DFT results

chalcopyrite copper indium telluride / DFT-PBEsol / volume per atom 29.6 A^3/atom; vs lab value: volume = 29.33 Å³/atom (diffraction)
CoNi$_2$Ge$_4$ in #166 / DFT-PBEsol / formation enthalpy -0.25 eV atom⁻¹
NaLiSn$_4$Cl$_{10}$ in #97, P = 6 GPa / vdW-DF-cx / calculated minimum direct band gap 2.571 eV
Hg$_2$Cd$_3$Se$_4$Te in #44, under biaxial strain of -1% in the (100) plane / DFT-PBEsol / volume per atom 29.4 A^3/atom
W$_2$TiMoS$_8$ in #156, under biaxial strain of -0.8% in the (0001) plane / rev-vdW-DF2 / E(ε) − E(0) 1.941 meV per atom / mean in-plane stress σ$_∥$ (positive = tensile) -2.169 GPa
Cu$_4$Ag$_2$Al$_9$ in #12 / EAM (force field) / volume per atom 15.6 A^3/atom
Co$_2$AgNi$_5$ in #3, under biaxial strain of +1.5% in the (001) plane, other dimensions fixed / WC / magnetization M 0.80 μB per atom
Ag$_2$SnSe$_2$Te in #36, P = 0.5 GPa / DFT-HSE06 / calculated band-gap energy 0.69 eV